Calculated properties

| Compound | Space group | Functional | Reuss bulk modulus at 300 K by r2SCAN [GPa] | experimental value |
|---|---|---|---|---|
| Al$_{2}$Li$_{3}$ | R$\bar{3}$m | r2SCAN, Reuss's bound at 300 K | 35.3 | - |
| Hf2Si | I4/mcm | r2SCAN, Reuss's bound at 300 K | 143.9 | - |
| L21 FeCo$_{2}$Si | - | r2SCAN, Reuss's bound at 300 K | 217.6 | - |
| Na6Ag7 | R-3m | r2SCAN, Reuss's bound at 300 K | 30.6 | - |
| Ruddlesden-Popper Ba2SnO4 | I4/mmm | r2SCAN, Reuss's bound at 300 K | 103.6 | - |
| ReN2 | P21/c | r2SCAN, Reuss's bound at 300 K | 392.7 | - |
| ScZr3N4 | Pm-3m | r2SCAN, Reuss's bound at 300 K | 243.6 | - |
| InRh$_{4}$As$_{3}$ | Imm2 | r2SCAN, Reuss's bound at 300 K | 161.1 | - |
| scandium orthoaluminate perovskite | - | r2SCAN, Reuss's bound at 300 K | 216.2 | bulk modulus 218 GPa (isothermal equation of state from diffraction to 5.2 GPa) |
| CrB-type YGe | Cmcm | r2SCAN, Reuss's bound at 300 K | 80.1 | - |
| Bi$_{2}$SrO$_{6}$ | P$\bar{3}$1m | r2SCAN, Reuss's bound at 300 K | 70.3 | - |